First-principles data

ilmenite-type MgGeO3 (space group R-3)
functional: HSE
theoretical least direct gap: 6.08 eV
theoretical band gap with spin-orbit coupling: 5.94 eV
experimental value: MgGeO3 (Pbca): optical gap 5.68 eV (polycrystal, 295 K, diffuse reflectance)

Sr2MgH2O2 (space group I4/mmm, no. 139)
functional: HSE
volume: 14.7 Å³ per atom

AgCu2SbSe4 (space group I-42m, no. 121), (102)-oriented surface
functional: r²SCAN
work function: 5.43 eV

LiSbTe2 (space group P-3m1)
functional: HSE
theoretical least direct gap: 1.19 eV
theoretical band gap with spin-orbit coupling: 0.72 eV

Cs2Pd3Ir6Te12 (space group P-31m)
functional: r²SCAN
magnetic moment: 0.00 μB per atom

cesium magnesium indium arsenide Cs4MgIn2As4 (space group Pccm, no. 49)
functional: r²SCAN
theoretical least direct gap: 1.12 eV

lanthanum lutetium iodide LaLuI6 (space group R3, no. 146)
functional: HSE
volume: 51.6 Å³ per atom

LiSbS2 (space group Pnma, no. 62)
functional: r2SCAN+D4
density: 3.64 g/cm³
energy above competing phases: -15 meV/atom

TaNiPd intermetallic (space group P4/nmm, no. 129), neutral Ni vacancy defect
functional: r²SCAN
change of the net moment by a vacancy: 0.00 μB

Cd3TeI4 (space group I-4m2, no. 119)
functional: r2SCAN+rVV10
volume: 39.5 Å³ per atom

ZnAl31As31Po (space group R3m, no. 160), (11-20)-oriented surface
functional: r²SCAN
surface energy: 0.80 J/m²

Be2GaGe2N5 (space group P21, no. 4)
functional: r²SCAN
shear modulus: 144 GPa
Young's modulus: 351 GPa

SrFe2Ge2 (space group C2/m)
functional: r²SCAN
largest atomic moment: 2.77 μB
magnetisation: 0.00 T
size of the spin polarisation at Fermi level: 0.00 %
lead of parallel spins over the best other order: -56 meV per magnetic atom

sodium mercury telluride Na2HgTe (space group Fm-3m, no. 225)
functional: r2SCAN+rVV10
formation energy: -0.77 eV per atom

Cu3Ag17 intermetallic (space group P1, no. 1)
functional: r2SCAN+rVV10
magnetic moment: 0.00 μB per atom

Ag32O16N16SeS7 (space group P1, no. 1)
functional: r2SCANh
magnetic moment: 0.00 μB per atom

rubidium niobium molybdenum selenide RbNbMo2Se6 (space group P-62m, no. 189)
functional: r2SCAN+rVV10
volume: 26.1 Å³ per atom

LaIrS3 (space group Pnma), Ca on La's site
functional: derived from HSE06 and from a hydrogen-like model (on r2SCAN's band mass)
distance of the dopant's acceptor level from the nearer band edge: 0.05 eV

lanthanum yttrium aluminum oxide LaYAl2O6 (space group P21/m, no. 11)
functional: r²SCAN
bulk modulus: 198 GPa

strontium titanium nitride SrTiN2 (space group P4/nmm, no. 129)
functional: r2SCAN+rVV10
density: 4.72 g/cm³
cohesive energy: 5.79 eV/atom

copper titanium nitride CuTi31N32 (space group Pm-3m, no. 221), nonmagnetic calculation
functional: r²SCAN
density: 5.46 g/cm³
cohesive energy: 6.59 eV/atom
states at Fermi level: 0.385 per eV per atom

scandium germanide Sc5Ge3 (space group P63/mcm, no. 193), (10-10)-oriented surface
functional: r²SCAN
surface energy: 1.59 J/m²

niobium diarsenide (NbAs2) (space group C2/m, no. 12)
functional: r²SCAN
shear modulus: 98 GPa
Young's modulus: 236 GPa

magnesium cobalt gallium oxide Mg9Co3Ga4O9 (space group P4/mmm, no. 123)
functional: r²SCAN
remark: the magnetic order is undecided
largest atomic moment: 0.87 μB
magnetisation: 0.03 T
size of the spin polarisation at Fermi level: 18 %
lead of parallel spins over the best other order: -3 meV per magnetic atom